According to PBEsol, monoclinic TaW₆(001) surface (C2/m, monoclinic) (7.0 Å thick) has an E_surf of 4.1 J m-2.

According to HSE06@PBE, a neutral Hf-on-Zr antisite defect (Hf_{Zr}) in monoclinic HZO (HfZrO₄) (P2₁/m, monoclinic) (24-atom supercell) has a calculated largest spacing between adjacent energy levels near the Fermi level of 6.314 eV and a calculated energy gap between occupied and unoccupied states of 6.314 eV.

According to PET-MAD-S 1.6+D3(BJ) (machine-learned potential), trigonal Ga₂AlP₂Sb (P3m1, trigonal) has a formation energy from the elements of -0.3 eV per atom.

According to PBE, Sn substituting for Ga (Sn_{Ga}) (site 2 of 3) in rhombohedral InGa₃Sb₄ (R3m, rhombohedral) (1 in every 12 substituted) (remark: doubtful: it includes the strain energy of another functional's geometry) has a ΔE_sub of 0.5 eV.

According to PBE+D3(BJ), NiClBr (R3m) has a net magnetization of 0.7 μB/atom.

According to PBE, a neutral S vacancy (V_{S}) (site 1 of 3) in trigonal Cu₂SSe (P3m1, trigonal) (36-atom supercell, referenced to the pure elements) has a defect formation energy of 0.9 eV.

At the r2SCAN+rVV10 level, the (010) surface of MgCd2Te3 (Imm2) (13.7 Å film) shows an electron affinity χ of 3.7 eV.

At the PBE level, monoclinic Cd₃Mg₄ZnS₅Se₃ (Cm, monoclinic) shows a calculated density of 3.705 g/cc, a mean nearest-neighbour (NN) spacing of 2.483 Å, a cell parameter a of 27.90 Å, a cell length b of 4.150 Å, a cell length c of 7.183 Å and a lattice angle β of the conventional cell of 104.8 degrees.

According to PET-OMat-S (machine-learned potential), a neutral In vacancy in ZnInAlO4 (Imma) (28-atom cell, from the pure elements) has a defect formation energy of 7.4 eV.

According to r²SCAN, the (001) surface of FeB-type MnB (Pnma) (6.1 Å film) has a N(E) within ~0.2 eV of E_F of 0.585 states/eV per atom, a spin polarization near E_F of -13.46 % and a largest local magnetic moment (spin contribution) of 3.259 μ_B.

At the PBE level, tetragonal AlInP₂ (P4̄m2, tetragonal) shows a calculated density of 3.610 g/cc, a mean nearest-neighbour (NN) spacing of 2.442 Å, a mean bond length at the In site for 4-fold coordination of 2.557 Å and a mean bond length at the Al site for 4-fold coordination of 2.404 Å.

At the GLLB-SC level, a neutral Ga-on-In antisite defect (Ga_{In}) in rhombohedral Ga₂AlInO₆ (R3, rhombohedral) (40-atom supercell) shows a calculated largest spacing between adjacent energy levels near the Fermi level of 4.428 eV and a calculated energy gap between occupied and unoccupied states of 4.428 eV.

According to r²SCAN, Ba substituting for Th in ThCN (C2/m) (1 in 8) has a cell parameter a of 6.960 Å, a cell length b of 4.019 Å, a cell length c of 7.515 Å, a mean distance between the dopant and its 4 nearest neighbours of 2.707 Å and a ΔV/V (per-atom volumes) of 3.661 %.

According to PBE+D3(BJ), the neutral Se self-interstitial (Seᵢ) in trigonal W₄Se₇Te (P3m1, trigonal) (36-atom supercell) has a calculated largest spacing between adjacent energy levels near the Fermi level of 0.579 eV and a calculated energy gap between occupied and unoccupied states of 0.579 eV.

According to PBE, a neutral Zn vacancy (V_{Zn}) in orthorhombic Be₃ZnO₄ (Amm2, orthorhombic) (32-atom supercell, referenced to the pure elements) has a defect formation energy of 4.6 eV.

At the PW91 level, orthorhombic TaWSi₄(010) surface (Cmmm, orthorhombic) (8.0 Å thick) shows a N(E) within ~0.2 eV of E_F of 0.381 states/eV per atom.

According to r²SCAN, a neutral Pt vacancy in Pt (Fm-3m) (27-atom cell) has a N(E) within ~0.4 eV of E_F of 1.383 states/eV per atom.

According to PET-OMAD-S (machine-learned potential), rhombohedral CSi₃(112̄0) surface (R3m, rhombohedral) (10.0 Å thick) has an E_surf of 0.9 J m-2.

According to r²SCAN, monoclinic Co₄IrPtNi₂Si₈ (Cm, monoclinic) has a N(E) within ~0.4 eV of E_F of 0.265 states/eV per atom.

According to PBEsol, tetragonal CePd₂Ga₂ (P4/nmm, tetragonal) has a net magnetization of 0.1 μB/atom.

At the MACE-MPA-0 (machine-learned potential) level, rutile vanadium dioxide (remark: doubtful: it relaxed to a cell whose proportions differ from the given one's by over 8%) shows an average volume per atom of 10 Å³ per atom. Measurements on it find a volume of 9.77 Å³/atom (diffraction).

At the PBEsol level, N substituting for C (N_{C}) (next to 6 Nb) in rhombohedral ZrNb₃C₄ (R3̄m, rhombohedral) (1 in every 16 substituted) shows a ΔE_sub of -1.3 eV.

According to PBEsol, rhombohedral InAl₂GaO₆ (R3, rhombohedral) has a stiffness matrix element C44 of 91.20 GPa, a maximum zone-centre phonon frequency ω_max of the modelled cell of 677.8 cm-1, a formation energy referenced to the R3 phases of InAl₃O₆ and InGa₃O₆ of 11.16 meV per atom, a Poisson's ratio from the Hill-averaged bulk and shear moduli of 0.293, a speed of sound (longitudinal, polycrystalline) of 7.813 km s⁻¹ and a speed of sound (shear waves, polycrystal) of 4.231 km s⁻¹.

At the PBE level, a 2D sheet of monoclinic MoReS₃Se (Pm, monoclinic) (2 layers thick) (remark: doubtful) shows a work function of 4.5 eV.

At the PBE0+D4 level, a neutral O interstitial defect (Oᵢ) in willemite-II silicon nitride (56-atom supercell) shows a calculated largest spacing between adjacent energy levels near the Fermi level of 5.910 eV and a calculated energy gap between occupied and unoccupied states of 5.910 eV. Experimentally, undoped Si3N4 (amorphous) has a band gap of 5.0 eV (stoichiometric).

At the PBE+D3(BJ) level, Fe substituting for vanadium (Fe_{V}) (next to 6 S) in monoclinic W₂V₂S₇Se (Pm, monoclinic) (1 in every 4 substituted) shows a cell parameter a of 5.461 Å, a cell length b of 3.155 Å, a cell length c of 11.91 Å, a mean distance between the dopant and its 6 nearest neighbours of 2.306 Å and a ΔV/V (per-atom volumes) of -0.788 %.

According to PET-OMat-S (machine-learned potential), a neutral Ti vacancy (V_{Ti}) in half-Heusler titanium cobalt antimonide (24-atom supercell, referenced to the pure elements) has a defect formation energy of 3.5 eV.

According to PBE+D3(BJ), tetragonal Sr₂HfZrO₆ (P4/mmm, tetragonal) has a stiffness matrix element C44 of 77.27 GPa and a maximum zone-centre phonon frequency ω_max of the modelled cell of 822.5 cm-1.

According to GFN1-xTB (tight binding), WMoS4 (P-6m2) (remark: doubtful: it relaxed to a cell whose proportions differ from the given one's by over 8%) has a bulk modulus of 59 GPa.

At the PBE level, Ga substituting for Si (Ga_{Si}) (next to 3 Ge, 3 Mo, 2 Si and 2 W) in tetragonal WMo₃Ge₄Si₄ (P4mm, tetragonal) (1 in every 8 substituted) shows a cell parameter a of 4.645 Å, a cell length c of 8.133 Å, a mean distance between the dopant and its 10 nearest neighbours of 2.695 Å and a ΔV/V (per-atom volumes) of 0.749 %.

At the PBE level, MnP-type platinum silicide(001) surface (9.0 Å thick) shows a work function of 4.8 eV. Experiment gives PtSi (Pnma) a work function of 5.4 eV (approximate mid-value of reported values).

At the LDA level, I substituting for S (I_{S}) (next to 3 Zr) in hexagonal ZrMoS₄ (P6̄m2, hexagonal) (1-in-16 doping, with -1.6% equibiaxial strain parallel to (0001)) (remark: doubtful: it includes the strain energy of another functional's geometry) shows a ΔE_sub of 0.2 eV.